* Mg2CuInSe4 [Cm]: SG4 E_f -0.7 eV per atom
* AgTlI2 [I4/mcm], at 2 gigapascals: DD-r²SCANH computed E_gap 2.4 eV
* Ru4As6BiP [Cm]: PBEsol Hill-averaged shear modulus GH 105.3 GPa, E_VRH 258.9 GPa, largest normal-mode wavenumber at the simulation cell's Brillouin-zone center 350.9 cm^-1, ΔE_mix vs. Pm Ru2As3P and Pm Ru2As3Bi 13.19 meV/atom, ν_VRH 0.230, isotropic aggregate VP 5.812 km s⁻¹
* IrTaO4 [I41md]: SevenNet-0 (machine-learned potential) cell volume per atom 12 Å³ per atom
* LaAuZn2 [R3m]: MACE-MPA-0 (machine-learned potential) lowest q = 0 optical phonon frequency ν_opt (minus sign if imaginary) 48.06 cm^-1
* InAlP2 [P3m1], +3% biaxial strain in the (0001) plane: PBEsol (remark: without LO-TO splitting) highest optical phonon frequency at Γ 401 cm^-1
* BaSrMgIn [F-43m]: PBEsol E_f -0.3 eV per atom
* iron monoaluminide (FeAl) [Imma], at 6 gigapascals: AM05 cell volume per atom 11 Å³ per atom [experimental value: FeAl (Pm-3m) at ambient pressure: volume = 12.32 Å³/atom (diffraction)]